First-principles data

According to DFT (PBE), tetragonal CdMnTe$_{2}$ (cadmium manganese telluride) (No. 123) (remark: not the ground state) has a density of states within about 0.2 eV of the Fermi level of 0.298 states/eV per atom, a mean Fermi velocity of 5.858 10⁵ m/s, a spin polarisation near the Fermi level of 45.14 %, a largest spin moment on one atom of 4.186 μB and an energy relative to the Pmn21 structure of 137.6 meV/atom. At the PET-MAD-S 1.6 (machine-learned potential) level, orthorhombic Cu$_{3}$CoNi$_{2}$P$_{3}$ (copper cobalt nickel phosphide) (No. 38) shows a volume of 11.5 Å³ per atom. According to DFT (PBEsol), monoclinic Hf$_{2}$ZrTiN$_{4}$ (hafnium zirconium titanium nitride) (No. 10) (-1% (100) biaxial strain) has a density of states within about 0.2 eV of the Fermi level of 0.347 states/eV per atom, an energy relative to the unstrained cell of 3.660 meV/atom and a mean in-plane stress, positive in tension of -5.109 GPa. At the EAM (force field) level, Al3FeCo2Ni2 (I4mm) (+1.6% uniaxial strain along [100], other dimensions held) shows an energy relative to the unstrained cell of 2.018 meV/atom and a uniaxial stress, positive in tension of 3.075 GPa. According to r2SCAN+SOC, orthorhombic Au$_{4}$PbSiP$_{4}$ (No. 38) has a theoretical band gap of 0.00 eV. According to DFT (PBE), trigonal NbSi$_{4}$C$_{3}$Ge$_{2}$ (No. 156) has a density of states within about 0.2 eV of the Fermi level of 0.317 states/eV per atom. According to optB88-vdW, GeS (R3m) has a volume of 21.8 Å³ per atom. Experimentally, GeS (Pnma) has a volume of 20.48 Å³/atom (diffraction). At the HSE03 level, monoclinic Tl$_{4}$Ga$_{4}$SSe$_{7}$ (No. 6) (+1% (001) biaxial strain) shows a theoretical band gap of 0.21 eV. At the PET-MAD-S 1.6 (machine-learned potential) level, ZnO (zinc oxide) (ε_[11-20] = -0.5%, uniaxial) shows a lowest optical phonon at the zone centre (negative if imaginary) of 91.37 cm⁻¹. At the DFT (LDA) level, Mn (Im-3m) (remark: not the ground state) shows a density of states within about 0.2 eV of the Fermi level of 2.027 states/eV per atom, a mean Fermi velocity of 3.325 10⁵ m/s and a largest spin moment on one atom of 0.000 μB. Experimentally, Mn (I-43m) has an ordered moment of 0.6 μB (for Mn). At the DFT (r2SCAN) level, orthorhombic Cd$_{5}$SSe$_{4}$ (No. 71) shows a density of 6.701 g/cm³, a mean distance to the nearest neighbour of 2.800 Å, a lattice constant a of 3.992 Å, a lattice constant b of 5.653 Å, a lattice constant c of 19.98 Å and a mean distance from the Cd site to its 6 nearest neighbours of 2.826 Å. At the DFT (PBEsol) level, tetragonal Cs$_{2}$AuSbI$_{6}$ (No. 123) shows a volume of 41.2 Å³ per atom. According to SCAN, rhombohedral Co-Pd compound Co$_{5}$Pd (No. 155) has a net moment of 1.57 μB per atom. At the DFT (LDA) level, cubic GeTiO$_{4}$ (No. 216) (under biaxial strain of -4.5% in the (001) plane, other dimensions fixed) shows a theoretical band gap of 4.54 eV. At the revPBE level, K5AuPBi (P63mc) (remark: doubtful: it includes the strain energy of another functional's geometry) shows an energy of formation of -0.34 eV per atom. At the PBE+SOC level, an atomically thin sheet of WSSe (ε$_{biax}$ = +2% in plane) (remark: doubtful) shows an ionization potential of 4.92 eV.